{"compound": "MnPdPtO6", "space_group": "P-31c", "system": "ferromagnetic", "method": "HSE", "total magnetic moment per atom [μ_B/atom]": 0.33}
{"compound": "NiMoCl6", "space_group": "R-3", "method": "r²SCAN", "total magnetic moment per atom [μ_B/atom]": 0.00}
{"compound": "WPt2Co", "space_group": "Cmcm", "system": "at p = 4 GPa", "method": "HSE", "total magnetic moment per atom [μ_B/atom]": 0.70}
{"compound": "ScCo2Ga4", "space_group": "I4/mmm", "system": "at p = 8 GPa", "method": "MS0", "total magnetic moment per atom [μ_B/atom]": 0.34}
{"compound": "RbGdSeS", "space_group": "P2/m", "method": "GGA-PBEsol", "total magnetic moment per atom [μ_B/atom]": 1.75}
{"compound": "ZrRuCoGa", "space_group": "P-42m", "method": "r²SCAN", "remark": "doubtful", "total magnetic moment per atom [μ_B/atom]": 0.02}
{"compound": "KMn3O6", "space_group": "C2/m", "method": "r²SCAN", "total magnetic moment per atom [μ_B/atom]": 0.80}
{"compound": "CdI2-type ferrous bromide", "space_group": "P-3m1", "system": "parallel magnetic moments", "method": "rVV10+SOC", "total magnetic moment per atom [μ_B/atom]": 1.33, "experiment": "FeBr2 (P-3m1): saturation moment per atom 1.416 μB (in a saturating field, 4.2 K, magnetization above the metamagnetic transition at 3.15 T)"}
{"compound": "Ru2Ir9Co", "space_group": "P4/mmm", "method": "r²SCAN", "remark": "doubtful", "total magnetic moment per atom [μ_B/atom]": 0.17}
{"compound": "GdYSb2", "space_group": "R-3m", "system": "with the lattice vectors of GdYAs2", "method": "GGA-PBEsol", "total magnetic moment per atom [μ_B/atom]": 1.74}
{"compound": "Cu4Ni2SiGeO10", "space_group": "Cm", "system": "+0.75% uniaxial strain along [001]", "method": "r²SCAN", "remark": "doubtful: two programs disagree under PBEsol", "total magnetic moment per atom [μ_B/atom]": 0.44}
{"compound": "Re4Fe2PtNi3", "space_group": "P4mm", "method": "GGA-PBEsol", "total magnetic moment per atom [μ_B/atom]": 0.43}
{"compound": "La2CoCrO6", "space_group": "R-3", "method": "PBEsol+U", "total magnetic moment per atom [μ_B/atom]": 0.30}
{"compound": "MnAu14Sn", "space_group": "P4/mmm", "method": "HSE", "total magnetic moment per atom [μ_B/atom]": 0.29}
{"compound": "Co2PtCu8", "space_group": "C2/m", "method": "r²SCAN", "total magnetic moment per atom [μ_B/atom]": 0.35}
{"compound": "RbFeF6", "space_group": "R-3m", "system": "with the lattice vectors of RbRuF6", "method": "MS-B86bl", "total magnetic moment per atom [μ_B/atom]": 0.38}
{"compound": "Cr2BiTe6", "space_group": "P-31m", "system": "spins alternating (0001) planes", "method": "r²SCAN", "total magnetic moment per atom [μ_B/atom]": 0.00}
{"compound": "NiO", "space_group": "Fm-3m", "method": "DFT-LDA", "remark": "doubtful", "total magnetic moment per atom [μ_B/atom]": 0.13}
{"compound": "MoMnBr5", "space_group": "C2/c", "method": "r²SCAN", "total magnetic moment per atom [μ_B/atom]": 0.29}
{"compound": "ordered MnSe0.75S0.25", "space_group": "P-43m", "method": "r²SCAN", "remark": "not the ground state", "total magnetic moment per atom [μ_B/atom]": 2.50}
{"compound": "Mn2NiGe", "space_group": "P4/mmm", "method": "GGA-PBEsol", "total magnetic moment per atom [μ_B/atom]": 1.17}
{"compound": "TiVO4", "space_group": "Pmc21", "system": "biaxially strained by -0.75% in the (001) plane", "method": "MS2", "total magnetic moment per atom [μ_B/atom]": 0.17}
{"compound": "Cr3Fe3Ge2", "space_group": "R32", "method": "MS-B86bl", "total magnetic moment per atom [μ_B/atom]": 0.61}
{"compound": "HoFe3B2", "space_group": "P6/mmm", "method": "DFT-LDA", "remark": "doubtful: a reported test of magnetic order or of stability may not show what is said of it", "total magnetic moment per atom [μ_B/atom]": 1.07}